Calculated properties

Calculations on alpha-lead difluoride [No. 62] with DFT-r2SCAN yield a bulk modulus of 52 GPa. In experiments on it, the bulk modulus is 47 GPa (cotunnite type, orthorhombic, high-pressure synchrotron powder XRD).
With DFT-r2SCAN, we obtain for BaMg2IrZn [P4/mmm] a bulk modulus of 57 GPa.
Calculations on KBiP2S6 [No. 4] with DFT-r2SCAN yield a bulk modulus of 16 GPa.
With DFT-r2SCAN, we obtain for CaYGaGe [No. 38] a bulk modulus of 63 GPa.
Calculations on ordered Ba0.25Sr0.5Ca0.25 [No. 25] with DFT-r2SCAN yield a bulk modulus of 12 GPa.
Calculations on Sr3In9Ga2 [No. 71] with DFT-r2SCAN yield a bulk modulus of 42 GPa.
Calculations on Tl4O3 [No. 11] with r2SCAN+rVV10 yield a bulk modulus of 32 GPa.
With DFT-r2SCAN, we obtain for Li3Tl [No. 225] a bulk modulus of 25 GPa.
With DFT-r2SCAN, we obtain for Sr3Pd3Ga [No. 12] a bulk modulus of 45 GPa.
With DFT-r2SCAN, we obtain for Zr2Sn [No. 194] a bulk modulus of 113 GPa.
Calculations on YNi4Sn [No. 216] with DFT-r2SCAN yield a bulk modulus of 149 GPa.
Calculations on Y3Ni2Ge4 [C2/m] with DFT-r2SCAN yield a bulk modulus of 99 GPa.
Calculations on Ba5In2As [No. 140] with DFT-r2SCAN yield a bulk modulus of 22 GPa.
With DFT-r2SCAN, we obtain for fluorite-type ScH2 [Fm-3m] a bulk modulus of 101 GPa. In the lab, it shows a bulk modulus of 114 GPa.
With DFT-r2SCAN, we obtain for ZnSeO3 (zinc selenite) [No. 61] a bulk modulus of 57 GPa.
Calculations on pyrochlore In2Ir2O7 with DFT-r2SCAN yield a bulk modulus of 217 GPa.
With DFT-r2SCAN, we obtain for La4RuIn [No. 216] a bulk modulus of 51 GPa.
Calculations on Y8CuZn2 [No. 12] with DFT-r2SCAN yield a bulk modulus of 51 GPa.
With DFT-r2SCAN, we obtain for Ba2CuO3 [No. 71] a bulk modulus of 91 GPa.
Calculations on PdHfF6 [No. 148] with DFT-r2SCAN yield a bulk modulus of 13 GPa.
With DFT-r2SCAN, we obtain for LaPdPt2Si2 [No. 164] a bulk modulus of 148 GPa.
With DFT-r2SCAN, we obtain for HfV6Ge6 [P6/mmm] a bulk modulus of 164 GPa.
Calculations on Ta2NbSb [Ama2] with DFT-r2SCAN yield a bulk modulus of 193 GPa.
With r2SCAN+rVV10, we obtain for SrZnBi2 [I4/mmm] a bulk modulus of 40 GPa.